DFT results

formula & symmetry & case & functional & remark & result & observed \\
\hline
HfO2 & Pca21 & -3% uniaxial strain along [010] & PET-MAD-S 1.6 (machine-learned potential) & - & volume 11.0 Å³ per atom & unstrained HfO2 (P21/c): volume 11.53 Å³/atom (diffraction) \\
La2GaAl2Ge & P-6m2 & - & PBEsol & - & bulk modulus 74 GPa & - \\
ordered In0.25Ga0.5Al0.25 & P4/mmm & - & r2SCAN & doubtful & mean Fermi velocity 11.97 10⁵ m/s & - \\
Ca2Se3 & I41md & - & HSE06 & - & formation energy -1.58 eV per atom & - \\